{"compound": "Al₃In₅P₇As", "space_group": "Cm", "system": "-1.5% (001) biaxial strain", "method": "GFN1-xTB (tight binding)", "volume per atom [A^3/atom]": 24.1}
{"compound": "BaTiO2Te", "space_group": "I4mm", "method": "DFT (r2SCAN)", "theoretical band gap Eg [eV]": 0.00}
{"compound": "Na₃InO₂", "space_group": "Pmmm", "method": "DFT (PBE)", "near-Fermi-level density of states (DOS, window half-width ≈ 0.4 eV) [states/eV per atom]": 0.248}
{"compound": "NbTaTiC₃", "space_group": "P3̄m1", "system": "ordered, space group P3̄m1, 33% unlike pairs", "method": "DFT (PBE)", "mass density [g/cm^3]": 9.081, "mean nearest-neighbour distance [Å]": 2.211, "cell length a [Å]": 3.138, "c-axis length [Å]": 15.34}
{"compound": "In₂Sc₃LiMg₂", "space_group": "P4̄m2", "method": "optB88-vdW", "remark": "doubtful: it includes the strain energy of another functional's geometry", "enthalpy of formation [eV/atom]": -0.28}
{"compound": "MnAs₂O₆", "space_group": "P3̄1m", "method": "DFT (PBE)", "single-crystal elastic constant C44 [GPa]": 38.25, "largest atomic spin magnetic moment [μB]": 4.519, "Poisson's ratio (Voigt–Reuss–Hill average)": 0.298, "longitudinal wave speed cL in a polycrystal [km s⁻¹]": 6.552, "polycrystalline transverse sound velocity [km s⁻¹]": 3.511, "Debye characteristic temperature from elastic data [K]": 526.9}
{"compound": "rutile SnO2", "space_group": "P42/mnm", "system": "+3% biaxial strain in the (001) plane", "method": "DFT (PBEsol)", "strain energy [meV atom⁻¹]": 17.87, "average in-plane stress (tensile positive) [GPa]": 7.683}
{"compound": "YMg₄Ca", "space_group": "P6̄m2", "system": "+1.6% (0001) biaxial strain, out-of-plane dimension fixed", "method": "DFT (PBE)", "near-Fermi-level density of states (DOS, window half-width ≈ 0.4 eV) [states/eV per atom]": 0.841}
{"compound": "GaCaGeH", "space_group": "P3m1", "method": "PET-OMAD-S (machine-learned potential)", "volume per atom [A^3/atom]": 16.9, "experiment": "volume 17.90 Å³/atom (diffraction)"}
{"compound": "W₂NbTa", "space_group": "P2/m", "method": "MACE-MPA-0 (machine-learned potential)", "wavenumber of the lowest-lying optical phonon at the Brillouin zone centre (negative if imaginary) [cm-1]": 126.6}
{"compound": "MoO₃", "space_group": "Pna2₁", "system": "strained +1.5% in shear between [001] and [010]", "method": "RPBE", "remark": "doubtful", "orientationally averaged effective hole mass (harmonic average) [m₀]": 3.530}
{"compound": "Ge₃Si₅", "space_group": "Cm", "method": "DFT (r2SCAN)", "cell length a [Å]": 14.50, "unit-cell parameter b [Å]": 3.889, "c-axis length [Å]": 6.726, "mass density [g/cm^3]": 3.541, "mean nearest-neighbour distance [Å]": 2.375, "lattice parameter β (conventional cell) [°]": 117.6}
{"compound": "In₂SmLu", "space_group": "Fm3̄m", "method": "DFT (r2SCAN)", "remark": "not the ground state", "near-Fermi-level density of states (DOS, window half-width ≈ 0.2 eV) [states/eV per atom]": 2.270, "Fermi-surface average of vF [10⁵ m/s]": 1.394, "spin polarization ratio near the Fermi energy [%]": 78.54, "largest atomic spin magnetic moment [μB]": 5.708}
{"compound": "Y3CdAlS7", "space_group": "P63", "method": "PET-MAD-S 1.6 (machine-learned potential)", "Hill shear modulus [GPa]": 34.40, "Hill Young's modulus EH [GPa]": 86.13, "single-crystal elastic constant C11 [GPa]": 97.69, "single-crystal elastic constant C12 [GPa]": 29.93, "single-crystal elastic constant C13 [GPa]": 40.49, "single-crystal elastic constant C33 [GPa]": 105.6}
{"compound": "Cu", "space_group": "Fm-3m", "system": "at 6 GPa", "method": "LAK", "volume per atom [A^3/atom]": 11.7, "experiment": "Cu (Fm-3m) at ambient pressure: volume 11.60 Å³/atom (diffraction)"}
{"compound": "GeBiSbTe4", "system": "sheet, +2% uniaxial strain in its plane, at right angles to a shortest lattice vector", "method": "DFT (PBE)", "remark": "doubtful", "VBM depth below vacuum [eV]": 5.26}
{"compound": "PdSe₂", "space_group": "Pa3̄", "method": "RPBE", "near-Fermi-level density of states (DOS, window half-width ≈ 0.4 eV) [states/eV per atom]": 0.593}
{"compound": "SiO₂", "space_group": "P6₂22", "system": "+2% (112̄0) biaxial strain", "method": "DFT (r2SCAN)", "cell length a [Å]": 5.113, "c-axis length [Å]": 5.655, "mass density [g/cm^3]": 2.387, "mean nearest-neighbour distance [Å]": 1.616, "shortest Si–X distance (X in the first shell) [Å]": 1.612, "d_max from Si to its first coordination shell [Å]": 1.620, "experiment": "unstrained SiO2 (high quartz, P6222): density 2.52 g/cm³ (theoretical density, high-temperature phase); unstrained SiO2 (β-quartz, P6222): a = 5.01, c = 5.446 Å"}
{"compound": "PtHfSe₄", "space_group": "P2/m", "method": "r2SCAN+D3(BJ)", "orientationally averaged effective hole mass (harmonic average) [m₀]": 0.378}
{"compound": "wurtzite GaP", "space_group": "P63mc", "system": "-2% biaxial strain in the (10-10) plane", "method": "CHGNet 0.3.0 (machine-learned potential)", "wavenumber of the lowest-lying optical phonon at the Brillouin zone centre (negative if imaginary) [cm-1]": 41.99}
{"compound": "PbCdSSe", "space_group": "R3m", "system": "-1% (101̄0) biaxial strain", "method": "DFT (r2SCAN)", "theoretical smallest direct gap [eV]": 1.267}
{"compound": "NbTaP₂", "space_group": "Cm", "method": "PET-OMat-S (machine-learned potential)", "Hill shear modulus [GPa]": 123.0, "Hill Young's modulus EH [GPa]": 305.1, "Γ-point frequency of the computational cell's topmost phonon branch [cm-1]": 393.0, "energy relative to the Pmm2 ordering [meV atom⁻¹]": 0.157}
{"compound": "VIn₂PO₈", "space_group": "Amm2", "method": "DFT (r2SCAN)", "theoretical band gap Eg [eV]": 3.50}
{"compound": "In₂NiCo", "space_group": "P4/mmm", "system": "+1% (100) biaxial strain", "method": "PET-OMat-S (machine-learned potential)", "volume per atom [A^3/atom]": 15.6}
{"compound": "PdCo", "space_group": "P6̄m2", "system": "uniaxial [0001] strain of -0.75%", "method": "EAM (force field)", "wavenumber of the lowest-lying optical phonon at the Brillouin zone centre (negative if imaginary) [cm-1]": 120.7}
{"compound": "AlInN₂", "space_group": "P3m1", "system": "uniaxial [0001] strain of -1.5%", "method": "DFT (PBEsol)", "remark": "doubtful", "mean clamped-ion dielectric constant": 6.213}
{"compound": "SnHfSrBaO₆", "space_group": "Pmmm", "method": "HSE06@PBE", "theoretical band gap Eg [eV]": 5.29}
{"compound": "α2-AlTi₃", "system": "strained +1.2% in shear between [0001] and [11̄00]", "method": "DFT (PBEsol)", "theoretical band gap Eg [eV]": 0.00, "experiment": "unstrained AlTi3 (P63/mmc): band gap 0 eV (metallic, no gap)"}
{"compound": "Ba2FeGe2O7", "space_group": "P-421m", "method": "PBE+U", "cell length a [Å]": 8.586, "c-axis length [Å]": 5.566, "experiment": "a = 8.475, c = 5.496 Å (melilite type, X-ray diffraction)"}
{"compound": "Ir3Pb2Se2", "space_group": "R-3m", "method": "DFT (r2SCAN)", "single-crystal elastic constant C33 [GPa]": 106.5, "single-crystal elastic constant C44 [GPa]": 43.23, "Poisson's ratio (Voigt–Reuss–Hill average)": 0.294, "longitudinal wave speed cL in a polycrystal [km s⁻¹]": 3.408, "polycrystalline transverse sound velocity [km s⁻¹]": 1.842, "Debye characteristic temperature from elastic data [K]": 223.1}
{"compound": "Zn4Se3Te", "space_group": "Cm", "method": "DFT (PBEsol)", "volume per atom [A^3/atom]": 23.8}
{"compound": "ZnCs₂S₂", "space_group": "Ibam", "system": "+4.5% (001) biaxial strain, out-of-plane dimension fixed", "method": "SevenNet-l3i5 (machine-learned potential)", "strain energy [meV atom⁻¹]": 12.02, "average in-plane stress (tensile positive) [GPa]": 1.128}